compound & symmetry & case & functional & remark & result & experimental value \\
\hline
Mn2Ga3 & P-3m1 & -2.4% biaxial strain in the (0001) plane & DFT-LDA & - & electronic DOS in a window of about ±0.2 eV centered on the Fermi energy 0.544 states/eV per atom; degree of spin polarisation around EF 21.17 %; largest atomic spin magnetic moment 1.323 μ_B; MAE per atom (> 0 for easy axis) 0.011 meV atom⁻¹; MAE per unit volume (positive for easy-axis anisotropy) 0.136 MJ/m³; atomic orbital magnetic moment (most magnetic element) 0.030 μ_B & - \\
Ca₂IrAlO₆ (calcium iridium aluminum oxide) & C2/m & - & DFT (PBEsol) & - & electronic DOS in a window of about ±0.2 eV centered on the Fermi energy 0.577 states/eV per atom; degree of spin polarisation around EF -8.32 %; largest atomic spin magnetic moment 0.407 μ_B & - \\
Pd₂Ni₂SnGe (palladium nickel tin germanide) & C2/m & - & DFT (PBEsol) & - & formation energy -0.40 eV atom⁻¹ & - \\
K₃Ca₂F₇ (potassium calcium fluoride) & I4/mmm & - & DFT (PBEsol) & - & optical absorption threshold at 10 per micron 7.511 eV; optical reflectance for 589 nm light 3.491 %; RI at 589 nm 1.460; extinction coefficient k at 589 nm 0.000; RI at 193 nm 1.632; extinction coefficient k at 193 nm 0.062 & - \\
Na₂GeSSe₂ & Cmc2₁ & - & PET-MAD-S 1.6 (machine-learned potential) & - & mean atomic volume 27.3 Å³/atom & - \\
Pd & Fm-3m & - & GFN1-xTB (tight binding) & - & mean atomic volume 15.8 Å³/atom & volume 14.71 Å³/atom (diffraction) \\
Heusler MnCo₂Si & - & -1% (111) biaxial strain & PBEsol+DMFT & - & largest long-lived d-shell local moment in the paramagnetic state 3.243 μ_B; largest instantaneous d-shell magnetic moment 3.454 μ_B & - \\
BaZnSb2 & I4/mmm & on the lattice of BaZnBi2 & r2SCAN meta-GGA & - & computed energy gap 0.00 eV & - \\
B₄P₃Bi & I-42m & - & GFN1-xTB (tight binding) & - & compression modulus 142 GPa & - \\
GaInO3 & P2/m & - & GAM & doubtful & hole conductivity effective mass (directional harmonic mean) 1.654 m₀ & - \\
CaAu₄In₂ intermetallic & I4/mmm & - & HSE06 hybrid DFT & - & electronic DOS in a window of about ±0.2 eV centered on the Fermi energy 0.247 states/eV per atom & - \\
Nb3InN & Cmcm & - & DFT (PBEsol) & - & softest optical mode frequency at q = 0 (negative if unstable) 95.78 cm^-1 & - \\